ordered NiSi0.5Ge0.5 (Pmc21), (1 1 0) facet, 8.7-Å-thick slab by GGA-PBEsol → DOS within ~0.2 eV of E_F 0.374 states/eV per atom
CHfNTi (R3m), V_{Ti} (q = 0), 28-atom supercell by r²SCAN → average displacement of first-nearest-neighbor atoms away from the defect site 0.118 angstrom, largest displacement magnitude among host-lattice atoms 0.135 angstrom
ordered W0.5Mo0.5S0.5Se1.5 (P3m1), W_{Se} (q = 0) (site 2 of 3), 24-atom supercell by rev-vdW-DF2 → total spin moment per cell 1.999 Bohr magnetons, largest single-site spin moment (m_max) 1.130 Bohr magnetons
CuPt-ordered Ga0.5Al0.5As (R3m), (11-20) facet, 12.0-Å-thick slab by GGA-PBE (remark: doubtful: it includes the strain energy of another functional's geometry) → surface energy γ 0.68 J/m2
BiInO3 (R32), H_{i} (q = 0), 30-atom supercell by GGA-PBEsol → largest displacement magnitude among host-lattice atoms 0.795 angstrom
AlAsB2Sb2 (P3m1), Bi_{Sb} (4-fold site), 1/8 substitution by GGA-PBEsol → unit cell dimension a 3.809 angstrom, c-axis length 9.490 angstrom, mean distance between the dopant and its 4 nearest neighbours 2.370 angstrom, relative change in mean atomic volume 1.000 %
HfO4Si (Cmmm), V_{O} (q = 0) (next to 1 Hf and 2 Si), 24-atom supercell by HSE06@PBE → calculated maximum gap around the Fermi energy 3.329 eV, calculated energy gap between occupied and unoccupied states 0.928 eV [observed: undoped HfO4Si (amorphous): band gap = 6.0 eV]
AgPb (Pm-3m), (1 1 0) facet, 12.9-Å-thick slab by GGA-PBEsol → DOS within ~0.2 eV of E_F 0.407 states/eV per atom
Cd5HgS3Se2Te (Pm) by Stillinger-Weber (force field) → bulk modulus 56 GPa
Co (Fm-3m) by GGA-PBEsol → mean atomic volume 10.4 Å³ per atom [observed: volume = 11.17 Å³/atom (diffraction)]
wurtzite InN, (10-10) facet, 6.2-Å-thick slab by optB88-vdW → ionization energy 5.36 eV
InMnNi2 (Fm-3m) by SevenNet-l3i5 (machine-learned potential) → mean atomic volume 13.8 Å³ per atom [observed: volume = 14.01 Å³/atom (diffraction)]
CHfN2Zr2 (Imm2), (0 1 0) facet, 4.6-Å-thick slab by PET-OMAD-S (machine-learned potential) → surface energy γ 1.58 J/m2
WCr3O8 (Cmmm), neutral Cr vacancy (site 1 of 2), 24-atom cell, from the pure elements by GGA-PBEsol → defect formation enthalpy ΔH_f 4.89 eV
ordered InSb0.75As0.25 (P-43m) by r2SCAN+D4 → E_f -0.24 eV/atom
InSb3Te6, sheet by GGA-PBEsol → unit cell dimension a 4.230 angstrom, cell parameter along the b axis 7.267 angstrom, vertical distance between the top and bottom atoms 7.284 angstrom
Si3Ge5 (P-43m) by GGA-PBEsol → Debye temperature Θ_D from the average sound velocity 423.5 K
BeS3SeZn3 (R3m), V_{Se} (q = 0), 32-atom supercell by HSE03 → calculated maximum gap around the Fermi energy 2.208 eV, calculated energy gap between occupied and unoccupied states 2.208 eV
BaSi (Cmcm), (0 0 1) facet, 10.2-Å-thick slab by GGA-PBEsol → avg. NN distance r_NN 2.864 angstrom, vertical distance between the film's topmost and bottommost nuclei 8.832 angstrom, shortest interatomic distance 2.372 angstrom
face-centered cubic In, Ga_{In}, 1/27 substitution by r²SCAN → DOS within ~0.4 eV of E_F 0.413 states/eV per atom
ordered In0.75Ga0.25Te (I-42m), (1 0 0) facet, 12.3-Å-thick slab by GGA-PBE (remark: doubtful: it includes the strain energy of another functional's geometry) → surface energy γ 0.13 J/m2
PtNiGe2 (Pmn21), (100) surface, 7.3 Å film by GGA-PBE → avg. NN distance r_NN 2.411 angstrom, vertical distance between the film's topmost and bottommost nuclei 5.696 angstrom, shortest interatomic distance 2.331 angstrom
Ge3N4 (P31c), V_{N} (q = 0) (site 4 of 4), N-rich limit, 28-atom supercell by GGA-PBEsol → defect formation enthalpy ΔH_f 3.00 eV
ordered In0.25Ga0.75S (P3m1), Zn_{In}, 1/4 substitution by PBE+D3(BJ) (remark: doubtful) → total spin moment per cell 0.185 Bohr magnetons, largest single-site spin moment (m_max) 0.013 Bohr magnetons